Computed values

| Compound | Symmetry | Case | Theory | Remark | Result | observed |
|---|---|---|---|---|---|---|
| lead zirconate titanate 50/50 | No. 87 | - | r2SCAN meta-GGA | doubtful: it includes the strain energy of another functional's geometry | E_form -2.65 eV/atom | - |
| PtFe3 | No. 123 | with the lattice vectors of MnFe3 | r2SCAN meta-GGA | - | near-Fermi-level density of states (DOS, window half-width ≈ 0.2 eV) 0.555 states/eV per atom; mean magnitude of the group velocity on the Fermi surface 3.882 10⁵ m/s; electron spin polarization in an energy window around EF -58.46 %; highest spin moment of any atom 2.878 Bohr magnetons | unstrained PtFe3 (ordered fcc, Pm-3m): ordered moment = 2.7 μB (for Fe) |
| PtSSe | - | two-dimensional crystal | DFT (PBEsol) | - | calculated band gap 1.48 eV | - |
| Ge2BiGaTe5 | No. 156 | P3m1 ordered phase, 30% dissimilar pairs | DFT-LDA | - | near-Fermi-level density of states (DOS, window half-width ≈ 0.4 eV) 0.333 states/eV per atom | - |
| RbTi2CP | No. 99 | - | DFT-LDA | - | E_form -0.43 eV/atom | - |
| zinc-blende titanium monocarbide | No. 216 | - | DFT-LDA | - | mean atomic volume 12.5 Å³ per atom | TiC (Fm-3m): volume = 10.13 Å³/atom (diffraction) |
| orthorhombic perovskite barium titanium oxide | - | biaxial ε∥ = -0.75%, (010) plane | DFT (PBEsol) | - | lattice constant a 3.925 angstrom; unit-cell edge length b 5.674 angstrom; c 5.630 angstrom; crystallographic density Dx 6.177 g/cc; ⟨dNN⟩ 2.069 angstrom; distance from barium to the closest atom in its first coordination shell 2.737 angstrom | BaTiO3 (Amm2): a = 3.99, b = 5.669, c = 5.682 Å (diffraction, on the paper's own axes); unstrained BaTiO3 (P4mm): density = 6.02 g/cm³ (300 K) |
| ordered ZnSe0.5Te0.5 | No. 156 | uniaxially strained by +1% along [0001] | DFT (PBE) | - | lattice constant a 4.203 angstrom; c 6.984 angstrom; crystallographic density Dx 5.243 g/cc; ⟨dNN⟩ 2.543 angstrom; distance from selenium to the closest atom in its first coordination shell 2.497 angstrom; distance from selenium to the furthest atom in its first coordination sphere 2.549 angstrom | - |
| purple plague (AuAl2) | Fm-3m | -1.5% uniaxial strain along [001] | DFT (PBE) | - | wavenumber of the lowest-lying optical phonon at the Brillouin zone centre (negative if imaginary) 222.1 cm⁻¹ | - |
| Na4BN2Cl | No. 123 | - | PET-OMat-S (machine-learned potential) | - | E_form -0.73 eV/atom | - |
| Cd2InVO6 | C2/m | - | HSE06 hybrid DFT | - | calculated minimum direct band gap 2.618 eV | - |
| ordered Hg0.5Zn0.5Al3 | No. 123 | biaxial ε∥ = -1.2%, (110) plane | r2SCAN meta-GGA | - | lattice strain perpendicular to the (110) planes 0.895 % | - |